Simulation summary

LDA gives AgC6F5 in Cmcm (+2.25% shear strain between [001] and [100]) an electron effective mass of 1.43 m₀. AK13 gives monoclinic Au2SiSe3 in Cc, No. 9 an electron effective mass of 0.78 m₀. PBEsol+D3 predicts that trigonal Rb3Cl2Br in P-3m1, No. 164 has an electron effective mass of 0.40 m₀. LDA predicts that triclinic C18H10O4 in P-1, No. 2 (remark: doubtful) has an electron effective mass of 1.46 m₀. BLYP predicts that tetragonal dialuminum triselenide in I41md, No. 109 has an electron effective mass of 0.28 m₀. HSEsol predicts that trigonal ordered Cs0.5K0.5SnAs in P3m1, No. 156 has an electron effective mass of 0.12 m₀. WC gives monoclinic BaTiS4 in C2/c, No. 15 (ε_biax = -2% in the (100) plane) (remark: doubtful) an electron effective mass of 2.39 m₀. Measurements on In0.5Ga0.5P (alloy, F-43m) find an electron mass of 0.092 m_e (film, optically detected cyclotron resonance). PBEsol predicts that trigonal ordered In0.5Ga0.5P in P3m1, No. 156 has an electron effective mass of 0.09 m₀.